DFT results

Mg2In4Bi3 (P-1) was studied in r2SCAN+rVV10, where its nearest-neighbour Mg–Bi distance equals 3.01 Å, its In–In nearest-neighbor distance equals 3.06 Å and its nearest-neighbour In–Bi distance equals 3.11 Å.

Ca12Cu6In (Im-3, no. 204) was studied in DFT (r2SCAN), where its mean atoms-in-molecules (AIM) basin volume for Ca equals 18.7 Å3, its mean atoms-in-molecules (AIM) basin volume for Cu equals 39.0 Å3 and its mean atoms-in-molecules (AIM) basin volume for In equals 71.0 Å3.

Tl2HgNpBr8 (P2/m) was studied in r2SCAN+rVV10 shifted to the HSE06 gap, where its static refractive index n(0) equals 1.99, its ε∞ equals 3.97, its index of refraction at 589 nm equals 2.08, its zero-frequency electronic birefringence Δn(0) equals 0.123, its birefringence (λ = 589 nm) equals 0.152 and its direct optical absorption onset E_onset at 1 μm⁻¹ equals 2.66 eV.

Ba5As2OS (Cmc2_1, no. 36) was studied in r2SCAN+rVV10, where its CBM effective mass equals 0.38 m_e.

Within DFT (r2SCAN), Ag3CuS2 (I4_1/a, no. 88) is found to have an absolute value of eQV_zz/h at the sulfur nucleus of 5.76 MHz and a highest ν_NQR(S) of 3.27 MHz.

CrCoNi3 (P2_1/m, no. 11) was studied in DFT (r2SCAN), where its mean atomic volume equals 11.0 Å³ per atom.

As measured, SrSn(PO4)2 (C2/c) has a volume of 13.23 Å³/atom (293 K, diffraction). SrSn(PO4)2 (C2/m, no. 12) was studied in DFT (r2SCAN), where its mean atomic volume equals 13.3 Å³ per atom.

Within r2SCAN+rVV10, Pb(O2)Br2 (C2/m, no. 12) is found to have an effective mass of holes in the a direction of 2.0 m_e, a b-axis hole mass mh,b of 2.8 m_e and an out-of-plane hole effective mass (⊥ ab) of 27 m_e.